γ-MnSe(10-10) slab, 10.8 Å thick film
functional: PBEsol+DMFT
remark: not the ground state
calculated band gap: 2.40 eV
observed: MnSe (P63mc): band gap 3.5 eV (nanostructure, optical gap)

Mg2Zn4SeTe5 (P3m1)
functional: r2SCAN
length of lattice vector a: 4.335 angstrom
lattice parameter c: 21.56 angstrom

OP2S3Sc6 (#2), Va_Sc[0] center (next to 2 O, 1 P and 3 S), 36-atom simulation cell, with respect to the elemental phases
functional: PET-MAD-S 1.6 (machine-learned potential)
formation energy E_f: 1.25 eV

Ti5TaCo4 (P4/mmm), (110) surface, 6.3 Å film
functional: PBEsol
γ_surf: 2.15 J/m²